Computed values

## PdIn36Te17Se18 [P3m1, no. 156]
r2SCAN+rVV10 results
enthalpy of formation: -0.5 eV/atom

## Li2BeSiO4 [Pc, no. 7], missing oxygen atom
the study of a defect in DD-RSH-CAM (with r2SCAN+rVV10's lattice and size correction) results
donor level below the CBM (DD-RSH-CAM): 5.29 eV
distance of the deepest charge transition level from the closer band edge, calculated with DD-RSH-CAM: 5.29 eV

## Ti3Ge (titanium germanide) [P42/n, no. 86]
DFT (r2SCAN) results
crystallographic density Dx: 5.33 g/cm^3
energy relative to the most stable decomposition products: 6 meV/atom
cohesive energy: 4.98 eV/atom
DOS(EF): 0.62 per eV per atom

## gamma-AlH3
hybrid DFT (HSE06) results
enthalpy of formation: 0.0 eV/atom
measured: formation enthalpy = -7.1 kJ/mol, or -0.0184 eV/atom (powder, DSC)

## V4GaC3 (vanadium gallium carbide) [P63/mmc, no. 194]
DFT (LDA) results
net spin moment: 0.0 μB per atom

## (111)-oriented LaCoPO surface [P4/nmm, no. 129]
RPBE results
E_ads(O) from RPBE: -1.24 eV
E_ads(N) from RPBE: -1.05 eV
RPBE adsorption energy difference E_ads(N) − E_ads(O): 0.19 eV

## rock-salt LaSb [Fm-3m]
DFT-PBEsol results
crystallographic density Dx: 6.44 g/cm^3
energy relative to the most stable decomposition products: -179 meV/atom
DOS(EF): 0.13 per eV per atom

## CaNi3Ga2 intermetallic [P6/mmm, no. 191], ion: Ni, by: vacancy, directions: 1
r2SCAN (on a learned potential's structures, which DFT didn't relax again where its forces were small, with any size correction from that potential's own relaxations) results
migration energy for vacancy-mediated Ni diffusion along the most favorable pathway: 1.61 eV

## Hf3GeN [Cmcm, no. 63]
r2SCAN, Reuss's bound at 300 K results
Reuss bulk modulus KR at 300 K (r2SCAN): 174.3 GPa

## NaCd4As3 (sodium cadmium arsenide) [R-3m, no. 166]
DFT (r2SCAN) results
bulk elastic modulus: 41 GPa

## hexagonal BaTiO3 [P63/mmc]
hybrid DFT (HSE06) results
computed smallest valence-to-conduction band separation at the same k-point: 3.36 eV
computed band-gap energy (incl. SOC): 3.36 eV
crystallographic density Dx: 5.92 g/cm^3
energy relative to the most stable decomposition products: 5 meV/atom
measured: density = 5.8 g/cm³ (hexagonal); BaTiO3 (tetragonal, P4mm): smallest direct gap = 3.05 eV (single crystal, 298 K, from k^2 extrapolation, optical absorption edge), band gap = 3.3 eV

## SiTeS [P21/c]
hybrid DFT (HSE06) results
computed smallest valence-to-conduction band separation at the same k-point: 2.75 eV